Computed values

HSE06+D3 predicts that IrGe (No. 62) has a cell parameter a of 5.610 Å, a lattice constant b of 3.301 Å and a cell length c of 6.363 Å. Experimentally, IrGe (Pnma) has a = 5.611, b = 3.49, c = 6.281 Å (diffraction, on the paper's own axes).
vdW-DF2 gives K2EuSiSe5 (P21/c) a cell parameter a of 12.070 Å, a lattice constant b of 10.136 Å, a cell length c of 9.107 Å and a beta of 90.38 deg.
BEEF-vdW predicts that neodymium nitride (No. 225) has a cell parameter a of 5.178 Å. Measurements on NdN (Fm-3m) find a = 5.14 Å (NaCl type, structure type probable).
rVV10 predicts that Tm2ZnS4 (Pnma) has a cell parameter a of 13.404 Å, a lattice constant b of 7.805 Å and a cell length c of 6.322 Å. Measurements on it find a = 13.308, b = 7.769, c = 6.285 Å (diffraction, on the paper's own axes).
r2SCAN+D4 predicts that rock-salt lanthanum phosphide (No. 225) has a cell parameter a of 6.054 Å. As measured, it has a = 6.01 Å (rock-salt).
r2SCAN0 predicts that CdI2-type manganese(II) iodide has a cell parameter a of 4.171 Å and a cell length c of 7.138 Å. In experiments on it, a = 4.16, c = 6.82 Å (CdI2 type).
PBEsol gives CsGeB3O7 (No. 33) a cell parameter a of 9.578 Å, a lattice constant b of 9.840 Å and a cell length c of 7.013 Å. In the lab, CsGeB3O7 (Pna21) shows a = 9.542, b = 9.823, c = 7.009 Å (293 K, diffraction, on the paper's own axes).
r2SCAN+D4 gives zinc arsenide (No. 137) a cell parameter a of 8.282 Å and a cell length c of 11.678 Å. Experiment gives it a = 8.32, c = 11.76 Å (Zn3P2 type).